First-principles data

cubic Cu3MgScSe4 (space group No. 215) / r2SCAN (remark: signs depend on the cell's orientation) / electronic EO coefficient r41^el 1.02 pm/V
HPC-bismuth sesquioxide, n-type conduction / HSE06 + SOC / Seebeck coefficient at 300 K and a carrier concentration of 1e+18 cm⁻³ -416 μV/K / Seebeck coefficient at 300 K and a carrier concentration of 1e+19 cm⁻³ -225 μV/K / Seebeck coefficient at 300 K and a carrier concentration of 1e+20 cm⁻³ -108 μV/K / Seebeck coefficient at 300 K and a carrier concentration of 1e+21 cm⁻³ -33 μV/K
chalcostibite copper antimony disulphide, at 300 K / r²SCAN+rVV10 / κ_ph 3.5 W/m·K / isotopically pure κ_ph 3.5 W/m·K / κ_ph with boundary scattering for 100 nm grains 2.0 W/m·K / lattice heat diffusivity 1.9 mm²/s / C_V 1.87 MJ/(m³ K) / heat-capacity-weighted anharmonic linewidth-to-frequency ratio in percent 3.5; vs measured: thermal conductivity = 1.5 W/(m K) (300 K)
triclinic CuZnW2O8 (space group No. 1) / r2SCAN / mean force-constant self-term for Cu 170 N/m / mean force-constant self-term for Zn 132 N/m / mean force-constant self-term for W 732 N/m / mean force-constant self-term for O 259 N/m